DFT results

O₁₁Pr₂Te₄ (space group C2/c); revTPSS; heat of formation: -1.83 eV/atom
wulfenite (PbMoO4) (space group I41/a); r2SCANh; theoretical min. direct gap: 3.87 eV
C40 vanadium disilicide; BEEF-vdW; net magnetic moment μ: 0.00 μB/atom
MnWO₄ (manganese(II) tungstate) (space group P2/c); r2SCAN0; C33: 287 GPa; C44: 67.4 GPa; C66: 33.1 GPa
Ba₃Er₂P₄S₁₆ (space group Pbcn); PBE0; lattice parameter along the a axis: 19.294 Å; unit-cell parameter b: 10.359 Å; unit-cell edge length c: 12.674 Å; vs measured: a = 19.078, b = 10.241, c = 12.568 Å (293 K, diffraction, on the paper's own axes)
alpha-molybdenum disilicide; revTPSS; isotropic shear modulus: 195 GPa; aggregate Young's modulus: 454 GPa; isotropic Poisson's ratio: 0.164; C11: 421 GPa; C12: 130 GPa; C13: 98.0 GPa; vs measured: shear modulus 166.5 GPa (tetragonal, sample density 6.041 g/cm3, about 97% dense), Young's modulus 421 GPa (ceramic), Poisson's ratio 0.165 (tetragonal, about 95% dense, 5.991 g/cc), C11 417 GPa, C12 104.2 GPa, C13 83.8 GPa
InSb (indium(III) antimonide); rev-vdW-DF2; V/N: 35.7 Å³/atom; vs measured: volume 33.98 Å³/atom (diffraction)
alpha-BaZn2As2 (space group Pnma); BLYP; heat of formation: -0.70 eV/atom